Bi2Se3 (Pnma) by PBE → heat of formation -0.37 eV per atom; vs expt.: Bi2Se3 (R-3m): formation enthalpy -139.6 kJ/mol (powder, 298 K, EMF of concentration cells)
InCdBa$_{3}$Sb$_{4}$ (Cm) by SevenNet-0 (machine-learned potential) → heat of formation -0.81 eV per atom
Hg2AlIn3Se8 (C2) by PET-OMAD-S (machine-learned potential) → heat of formation -0.49 eV per atom
BiAgKCsI$_{4}$Br$_{2}$ (I$\bar{4}$m2) by PET-OMAD-S (machine-learned potential) → heat of formation -1.03 eV per atom